Computed values

monoclinic La₁₂AsPS₁₀ (C2/m) was studied in PBEsol, where its V/N equals 25.0 Å^3/atom.
The (001) surface of Sc3BiTe2 (Immm) (18.6 Å film) was studied in HSE06 (remark: doubtful: it includes the strain energy of another functional's geometry), where its γ_surf equals 0.68 J m⁻².
monoclinic BaW₂O₆ (C2/m) was studied in OFR2, where its computed VBM–CBM gap equals 1.35 eV.
Within PET-OMat-S (machine-learned potential), the (100) facet of tetragonal CeNi₂Si₂ (I4/mmm) (d_slab = 8.0 Å) is found to have a γ_surf of 1.50 J m⁻².
La3Pd (Cmcm) was studied in optB86b-vdW (remark: doubtful: it includes the strain energy of another functional's geometry), where its formation energy from the elements equals -0.40 eV/atom.
Lead on the copper site (Pb_Cu) in orthorhombic BaLaCuS₃ (Pnma) (sublattice concentration 1/8) was studied in AM05 (remark: doubtful: it includes the strain energy of another functional's geometry), where its energy of substitution equals 2.74 eV.
tetragonal SrMgAg (P4/nmm) was studied in r2SCAN, where its lattice constant a equals 4.584 Å, its lattice constant c equals 8.141 Å, its ρ equals 4.268 g/cm³, its mean nearest-neighbor separation equals 3.056 Å and its shortest nearest-neighbor distance equals 2.878 Å.
A neutral missing sulfur atom (V_S) (site 2 of 4) in monoclinic WSSe (Pm) (24-atom supercell, elemental reference states) was studied in rev-vdW-DF2, where its defect formation energy equals 3.46 eV.
tetragonal CaGeO₃ (I4/mcm) was studied in PBEsol, where its V/N equals 10.4 Å^3/atom. Experiment gives CaGeO3 (Pnma) a volume of 10.32 Å³/atom (diffraction).
Within TM, cubic ordered Hf₀.₅Zr₀.₅Ni₂ (F-43m) is found to have a DOS near EF (about ±0.4 eV) of 0.895 states/eV per atom.
A neutral missing copper atom (V_Cu) in triclinic CuGaCl₂I₂ (P1) (36-atom simulation cell) was studied in r2SCAN+rVV10 (remark: doubtful), where its net magnetic moment of the simulation cell (spin only) equals 1 μ_B.
Within HSE06, gold on the zinc site (Au_Zn) in tetragonal TiCu₄ZnAl₂ (P4/mmm) (sublattice concentration 1/4) is found to have an energy of substitution of 0.12 eV.